Simulation summary

According to DFT-r2SCAN, In$_{2}$Ga$_{2}$PAs$_{3}$ (11$\bar{2}$0) (space group R3m) (10.2 Å thick) (remark: doubtful: it includes the strain energy of another functional's geometry) has a surface energy of 0.57 J/m².
At the DFT-PBE level, CdMnSeTe (11$\bar{2}$0) (space group R3m) (8.7 Å thick) (remark: not the ground state; doubtful: it includes the strain energy of another functional's geometry) shows a surface energy of 0.22 J/m².
According to DFT (LDA), a free-standing 2D crystal of CuFeCl$_{4}$ (space group C2/m) (1-layer slab) has a net moment of 0.83 μB per atom.
At the SevenNet-0 (machine-learned potential) level, ordered Ta$_{0.5}$Nb$_{0.5}$N (space group Pc) shows a transverse speed of sound in a polycrystal of 3.595 km/s and an elastic Debye temperature of 537.2 K.
At the DFT-PBEsol level, a neutral boron vacancy in lanthanum hexaboride (space group Pm$\bar{3}$m) (supercell size: 28 atoms) shows a density of states within about 0.4 eV of the Fermi level of 0.177 states/eV per atom.
According to DFT (LDA), α-lead fluoride (0 0 1) (15.3 Å thick) (remark: doubtful: it includes the strain energy of another functional's geometry) has a surface energy of 0.49 J/m².
According to DFT-r2SCAN, In$_{2}$Ga$_{3}$AlSb$_{3}$As$_{3}$ (space group Cm) has a mean distance from As to its 4 nearest neighbours of 2.540 Å and a mean distance from Sb to its 4 nearest neighbours of 2.705 Å.
As measured, bulk SnSe (orthorhombic (GeS-type, Pnma)) has a smallest direct gap of 1.07 eV (single crystal, 20 K, photoreflectance). According to DFT-HSE06, the (001) surface of rock-salt SnSe (space group Fm-3m) (11.9 Å film) has a calculated smallest direct gap of 0.676 eV.
At the rev-vdW-DF2 level, a sheet of AsN (space group Cmc21) (1 layer) shows an electron affinity of 3.41 eV.
According to PET-OMat-S (machine-learned potential), an aluminum-for-silicon substitution (next to 4 Si) in ordered Sn$_{0.25}$Si$_{0.75}$ (space group R3m) (sublattice concentration 1/21) has a substitution energy of -0.05 eV.
At the DFT-PBEsol level, a tellurium-for-chlorine substitution in ordered NaBr$_{0.25}$Cl$_{0.75}$ (space group Pm$\bar{3}$m) (sublattice concentration 1/12) shows a net spin moment of the cell of 1 μB and a largest spin moment on one atom of 0.332 μB.
At the DFT-PBEsol level, a neutral Na vacancy in KNaTiO3 (space group C2/c) (36-atom cell) shows a net spin moment of the cell of 1 μB and a largest spin moment on one atom of 0.123 μB.
When undoped SnS2 (berndtite, P-3m1) is measured, the band gap is 2.1 eV. According to optB86b-vdW, Sb substituting for Sn in SnS2 (space group I41/amd) (1 in 8) has a calculated widest gap near the Fermi level of 0.293 eV and a calculated gap between filled and empty levels of 0.000 eV.
According to DFT-PBE, rock-salt yttrium antimonide (0 0 1) (space group Fm$\bar{3}$m) (9.2 Å thick) has a density of states within about 0.2 eV of the Fermi level of 0.129 states/eV per atom.
Measurements on Ba (Im-3m) find a volume of 62.50 Å³/atom (5 K, diffraction). At the DFT-PBEsol level, bcc barium (remark: doubtful) shows a volume of 58.1 Å³ per atom.
According to DFT (LDA), CaMn2Sb2 (space group P-3m1) (under -2.4% of biaxial strain in the (0001) plane (on the ordered crystal's own axes)) (remark: doubtful) has a density of states within about 0.4 eV of the Fermi level of 0.445 states/eV per atom.
According to DFT (LDA), Be$_{2}$Cd$_{2}$HgTe$_{5}$ (11$\bar{2}$0) (space group R3m) (4.3 Å thick) has a mean distance to the nearest neighbour of 2.517 Å, a distance between the film's outermost nuclei of 3.039 Å and a shortest distance between two atoms of 2.315 Å.
At the DFT-PBE level, an antimony-for-tin substitution (site 2 of 2) in ordered Sn$_{0.5}$Si$_{0.5}$O$_{2}$ (space group P2) (sublattice concentration 1/6) shows a net spin moment of the cell of 1 μB and a largest spin moment on one atom of 0.204 μB.
At the HSE06@PBE level, ordered ZnSe$_{0.5}$Te$_{0.5}$ (11$\bar{2}$0) (space group P3m1) (6.3 Å thick) shows an ionization potential of 6.18 eV.
According to DFT-r2SCAN, ordered Zr$_{0.25}$Ti$_{0.75}$O$_{2}$ (1 0 0) (space group Cmmm) (9.7 Å thick) has a calculated smallest direct gap of 1.911 eV.
At the PET-MAD-S 1.6 (machine-learned potential) level, HfZr$_{4}$Ta$_{2}$N$_{7}$ (space group C2/m) shows a bulk modulus of 225 GPa.
According to DFT-PBE, a sheet of HfZrSe2Te2 (space group C2/m) (2 layers) has a calculated band gap of 0.00 eV.
At the DFT-PBEsol level, TaNbO$_{5}$ (0 1 0) (space group Cm) (3.8 Å thick) shows a calculated smallest direct gap of 2.876 eV.
According to HSE06@PBE, a neutral sulfur vacancy (site 1 of 3) in ordered ZnS$_{0.5}$Se$_{0.5}$ (space group P3m1) (supercell size: 48 atoms) has a calculated widest gap near the Fermi level of 1.828 eV and a calculated gap between filled and empty levels of 1.828 eV.
At the DFT-PBEsol level, Au$_{2}$Cu$_{5}$ (space group C2/m) shows a volume of 13.1 Å³ per atom.
According to MACE-MPA-0 (machine-learned potential), RuCoPdNiSi$_{8}$ (space group Cm) (remark: doubtful: the cell and its end members may not have kept one structure) has an energy of mixing from RuCo2NiSi8 and RuPd2NiSi8 in the Cm structure of -0.406 meV/atom.
At the vdW-DF-C09 level, CdPbSSe (11$\bar{2}$0) (space group R3m) (4.1 Å thick) (remark: doubtful: it includes the strain energy of another functional's geometry) shows a surface energy of 0.46 J/m².
According to DFT-PBE, AuAg (0 1 0) (space group Pmmn) (10.1 Å thick) (remark: doubtful: it includes the strain energy of another functional's geometry) has a surface energy of 0.81 J/m².
At the DFT-PBEsol level, ZnCdSnO$_{4}$ (space group Pmc2$_{1}$) shows an energy of formation of -1.43 eV per atom.
Experimentally, Hf0.5Ti0.5O2 (orthorhombic, Pbcn) has an optical gap of 3.42 eV (film, as deposited, indirect allowed transition, XPS Hf:Ti 0.48:0.52, optical absorption). According to DFT-HSE06, a neutral oxygen vacancy (site 3 of 4) in ordered Hf$_{0.5}$Ti$_{0.5}$O$_{2}$ (space group P2$_{1}$) (supercell size: 24 atoms) has a calculated widest gap near the Fermi level of 3.246 eV and a calculated gap between filled and empty levels of 0.592 eV.
When bulk SiO2 (amorphous, fused silica) is measured, the band gap is 9.0 eV (298 K). At the HSE06@PBE level, the (010) surface of SiO2 (space group Cc) (8.7 Å film) shows a calculated band gap of 3.66 eV.
According to r2SCAN+D3(BJ), a free-standing 2D crystal of WMoS$_{2}$Te$_{2}$ (space group Cm) (2L) has an ionization potential of 5.14 eV.